compound	space group	observed	method	remark	result
ZrO2	P42/nmc	ZrO2 (monoclinic, P21/c): formation enthalpy = -1100.6 kJ/mol (298 K)	BLYP	-	formation energy -3.5 eV per atom
orthorhombic LaFeO3	Pnma	formation enthalpy = -1351 kJ/mol (compiled experimental thermochemistry)	r²SCAN+D4	-	formation energy -2.8 eV per atom
tetragonal lanthanum dicarbide	I4/mmm	volume = 16.95 Å³/atom (diffraction)	revPBE	-	average volume per atom 17 Å3/atom
CaZn2	Imma	-	optB86b-vdW	-	elastic stiffness constant C33 71.8 GPa; elastic stiffness constant C44 22.6 GPa; elastic stiffness constant C66 17.0 GPa
GaNb4S8	F-43m	-	MS2	-	formation energy -1.1 eV per atom
pyrite-type rhodium diselenide	Pa-3	a = 6.002 Å (pyrite, 66.7 at.% Se, X-ray powder diffraction)	MS2	-	cell parameter a 6.004 angstrom
ZnWO4	P2/c	highest zone-centre phonon = 906 cm⁻¹ (Raman spectroscopy)	revTPSS	without LO-TO splitting	highest-frequency Γ mode without LO–TO splitting 880 cm^-1
åkermanite (dicalcium magnesium disilicate)	-	bulk modulus = 93.5 GPa (powder, synchrotron X-ray diffraction)	vdW-DF-cx	-	K0 91 GPa
cubic Cd4As2Br3	Pa-3	-	r²SCAN+rVV10	-	cohesive energy per atom 2.38 eV per atom
monoclinic tungsten dioxide	-	a = 5.575, b = 4.9, c = 5.663 Å (polycrystal, powder X-ray diffraction, on the paper's own axes)	r²SCAN0	-	cell parameter a 5.528 angstrom; lattice constant b 4.892 angstrom; unit-cell edge length c 5.647 angstrom; β 120.70 deg
monoclinic CaCuP2O7	P21/c	static permittivity = 7.33 (ceramic, microwave frequency)	HSE06+D3	-	static dielectric constant ε0 7
cubic MnV2O4	-	-	r²SCAN+D3	D3 may have made this false	formation energy -2.5 eV per atom
monoclinic Li2In2GeSe6	Cc	a = 12.723, b = 7.453, c = 12.67 Å (single crystal, 296 K, single-crystal diffraction, on the paper's own axes)	PBE0	-	cell parameter a 12.860 angstrom; lattice constant b 7.554 angstrom; unit-cell edge length c 12.782 angstrom; β 109.70 deg
copper metaborate CuB2O4	-	-	DFT-LDA	-	formation energy -2.2 eV per atom
monoclinic manganese metasilicate	P21/c	-	AM05	in its own antiferromagnetic order	magnetic moment 0.0 μ_B/atom
alpha-nickel(II) sulfide	-	a = 3.42, c = 5.3 Å (β, B8)	r²SCAN0	-	cell parameter a 3.492 angstrom; unit-cell edge length c 5.598 angstrom
tetragonal barium tungstate	-	formation enthalpy = -2.942 eV/atom (298 K)	vdW-DF-cx	-	formation energy -2.7 eV per atom
tetragonal Cr5B3	I4/mcm	formation enthalpy = -248.9 kJ/mol (tetragonal, 298 K)	revPBE	-	formation energy -0.4 eV per atom
nickel orthoborate kotoite	-	volume = 9.07 Å³/atom (diffraction)	DFT-LDA	-	average volume per atom 9 Å3/atom
tetragonal SrCu2O2	I41/amd	band gap = 3.3 eV	r²SCAN	-	computed Eg (direct) 2.12 eV
monoclinic sodium nickel oxide	-	volume = 9.98 Å³/atom (diffraction)	GGA-PBE	-	average volume per atom 10 Å3/atom
cubic CeIn3	Pm-3m	a = 4.687 Å	RPBE	-	cell parameter a 4.776 angstrom
triclinic Na2Be4(B2O5)(BO3)2	P1	-	r²SCAN	-	average volume per atom 10 Å3/atom
iridarsenite (iridium diarsenide)	-	-	r²SCAN, corrected for spin-orbit coupling	-	formation energy -0.5 eV per atom
scheelite SrWO4	I41/a	-	r²SCANh	the highest of several in any direction	wavenumber of the LO mode at the zone centre 920 cm^-1
monoclinic dicopper tin trisulfide	Cc	-	LAK	without LO-TO splitting	highest-frequency Γ mode without LO–TO splitting 348 cm^-1
half-Heusler GdPdBi	-	Young's modulus = 102 GPa (half-Heusler, polycrystal, PEM)	r²SCAN+rVV10	-	modulus of elasticity in shear (isotropic) 42.1 GPa; polycrystalline Young's modulus E 109 GPa; Poisson's ratio of a randomly oriented polycrystal 0.295; elastic stiffness constant C11 145 GPa; elastic stiffness constant C12 60.3 GPa; elastic stiffness constant C13 60.3 GPa
Cs2Sb	Pnma	-	r²SCANh	-	computed Eg (direct) 0.97 eV
zirconium nickel tin half-Heusler	-	a = 6.108 Å (laboratory powder XRD)	r²SCANh	-	cell parameter a 6.098 angstrom
Pb5Ge3O11	P3	band gap = 3.2 eV (single crystal, approximate)	GGA-PBE	-	computed band gap Eg 2.6 eV
trigonal Rb3Sb2Br9	P-3m1	-	rVV10	-	formation energy -1.1 eV per atom
cubic strontium germanate	Pm-3m	-	r²SCAN	-	cell parameter a 3.806 angstrom